First-principles data

Within PBEsol, monoclinic As3SbSn2Zn2 [No. 5] is found to have a V/N of 26.4 A^3/atom.

When HfGeO4 (I41/a) is measured, the volume is 10.34 Å³/atom (diffraction). Within mBEEF, HfGeO4 [Pmmm] is found to have a V/N of 11.0 A^3/atom.

Within PBEsol, monoclinic CaSe3 [No. 7] is found to have a V/N of 24.8 A^3/atom.

Within LDA, tetragonal PbS4Sn [No. 97] is found to have a calculated bandgap energy of 0.00 eV.

Within r²SCAN+SOC, orthorhombic GeZn3Zr2 [No. 25] is found to have a density of electronic states g(E) within roughly 0.2 eV on either side of the Fermi level of 0.403 states/eV per atom.

Within HISS, tetragonal Cu5Fe4 [No. 139] (remark: doubtful: it relaxed to a cell whose proportions differ from the given one's by over 8%) is found to have a density of electronic states g(E) within roughly 0.2 eV on either side of the Fermi level of 0.267 states/eV per atom, a spin polarisation near the Fermi level of -18.74 % and a max. atomic spin moment ms of 3.345 Bohr magnetons.

cubic Cs2IrNaO6 [No. 225] was studied in r2SCAN, where its V/N equals 16.3 A^3/atom.

rhombohedral AgCaClSe [No. 166] was studied in LDA, where its minimum optical phonon frequency ω_min at the Γ point (imaginary modes negative) equals 52.22 cm^-1.

Within r2SCAN, tetragonal Ga2S2Se [No. 109] is found to have a V/N of 24.9 A^3/atom.

Within PBEsol, ScAuSe2 [R3m] is found to have a formation energy from the elements of -0.95 eV atom⁻¹.

Measurements on unstrained Ni2O4Si (spinel, Fd-3m) find a highest zone-centre phonon of 849 cm⁻¹ (Raman). Ni2O4Si spinel (-1.5% biaxial strain in the (111) plane) was studied in HSE06 (remark: without LO-TO splitting), where its highest optical phonon frequency at Γ equals 865 cm^-1.

When O4SiZr (I41/amd) is measured, the formation enthalpy is -2033.4 kJ/mol (zircon). tetragonal O4SiZr [No. 141] was studied in LAK (remark: doubtful: it includes the strain energy of another functional's geometry), where its formation energy from the elements equals -3.49 eV atom⁻¹.

Within PBEsol, LaZn2Sb [P4/mmm] is found to have a Debye temperature from elastic wave velocities of 256.1 K.

Within PET-OMat-S+D3(BJ) (machine-learned potential), tetragonal CdHgTe4Zn2 [No. 111] is found to have a compression modulus of 44 GPa.

Within r2SCAN, monoclinic BiCa2O6Sb [No. 12] (remark: without LO-TO splitting) is found to have a highest optical phonon frequency at Γ of 685 cm^-1.

rhombohedral CdMgO2 [No. 166] was studied in PBEsol+D3(BJ), where its calculated bandgap energy equals 1.45 eV.

Within r²SCAN+rVV10, monoclinic B2Ba2CdO6 [No. 12] is found to have a V/N of 13.4 A^3/atom.

triclinic Ag3CuSe6Si2 [No. 1] (at 0.5 GPa) was studied in HSE06 (remark: without LO-TO splitting), where its highest optical phonon frequency at Γ equals 466 cm^-1.

Within LDA, Ni2PdO4 [Cmmm] is found to have a net magnetic moment μ of 0.00 μ_B/atom.

monoclinic MgO6Sr2Te [No. 12] was studied in HSE06, where its calculated bandgap energy equals 4.51 eV.

Within r2SCAN, tetragonal AsBa2K2P [No. 115] is found to have a V/N of 38.4 A^3/atom.

Within HSE06, tetragonal AsBi3KRb3Sr4 [No. 107] is found to have a calculated bandgap energy of 1.19 eV.

Within PBEsol, trigonal GaInO6Sc2 [No. 164] (-2% uniaxial strain along [0001]) is found to have an E(ε) − E(0) of 3.707 meV per atom and an applied uniaxial stress (σ > 0 for tension) of -4.705 GPa.

Within rVV10, trigonal AlGeTe3 [No. 162] is found to have a conduction-band effective mass of 0.08 m₀.

rhombohedral GdH6Rh [No. 166] was studied in r2SCAN, where its V/N equals 8.4 A^3/atom.

orthorhombic AgV3 [No. 65] (on the lattice of V3Zn) was studied in PBEsol, where its electron-phonon coupling strength λ equals 0.586 and its electron MFP at 300 K equals 3.980 nm.

Within HISS, CdGa2Se4 [P-42m] (on the lattice of ZnGa2Se4) is found to have a minimum optical phonon frequency ω_min at the Γ point (imaginary modes negative) of 62.71 cm^-1.

Within HSE06, orthorhombic CrSe2 [No. 63] is found to have a max. atomic spin moment ms of 2.732 Bohr magnetons.

Within optB86b-vdW, tetragonal BaPtSn3 [No. 107] is found to have a V/N of 27.0 A^3/atom.

Within HSE06, orthorhombic Cd2HgTe3 [No. 31] is found to have a V/N of 35.3 A^3/atom.

Within PBEsol+SOC, Li2SrSnTe2Se2 [Fmm2] (remark: doubtful: it includes the strain energy of another functional's geometry) is found to have a formation energy from the elements of -0.98 eV atom⁻¹.

ReB2 [R-3m] (-1.6% biaxial strain in the (10-10) plane) was studied in LDA, where its density of electronic states g(E) within roughly 0.2 eV on either side of the Fermi level equals 0.274 states/eV per atom.